Sc5CAs3 (space group No. 193) | r²SCAN (remark: the magnetic order is undecided) | maximum on-site magnetic moment: 0.14 μ_B | saturation magnetisation μ_0M_s: 0.03 T | magnitude of the spin polarisation of the Fermi-level density of states: 4 % | lowest energy among non-FM spin configurations, referenced to FM: 1 meV per magnetic atom
H-LaBO3 (space group P21/m) | r²SCAN | crystal density: 5.11 g/cm³ | decomposition energy ΔE_d (compound minus competing phases): 16 meV/atom | E_coh per atom: 7.06 eV atom⁻¹ [experiment: density 5.06 g/cm³ (high-temperature monoclinic, directly measured density)]
Ir3TmB4 (space group No. 176) | PBE (remark: 4f moments left out) | net spin moment: 0.00 μ_B/atom
Ni4Co2GdSi4 (space group No. 38) | r²SCAN | maximum on-site magnetic moment: 7.04 μ_B | saturation magnetisation μ_0M_s: 0.68 T | magnitude of the spin polarisation of the Fermi-level density of states: 15 % | lowest energy among non-FM spin configurations, referenced to FM: 11 meV per magnetic atom
Ni2Cs3O5 (space group No. 65) | r²SCAN | cell volume per atom: 25.0 Å^3/atom
Ti2CuO5 (space group No. 12) | r²SCAN | calculated direct band gap: 1.67 eV
RuSi2 (space group No. 225) | r²SCAN | net spin moment: 0.00 μ_B/atom
Al6PtDy2Si4 (space group No. 166) | PBE (remark: 4f moments left out) | net spin moment: 0.00 μ_B/atom
AlMn2NaO6 (space group No. 12) | r2SCAN+rVV10 | heat of formation: -2.35 eV atom⁻¹
rubidium tin trichloride (RbSnCl3) (space group No. 198) | r²SCAN | crystal density: 2.74 g/cm³ | decomposition energy ΔE_d (compound minus competing phases): 37 meV/atom | E_coh per atom: 3.18 eV atom⁻¹
Hg2OI (space group No. 10) | r2SCAN+D4 | cell volume per atom: 26.6 Å^3/atom [experiment: Hg2OI (C2/c): volume 25.21 Å³/atom (diffraction)]
FeSbAs (space group Pmn21) | r²SCAN | cell volume per atom: 18.5 Å^3/atom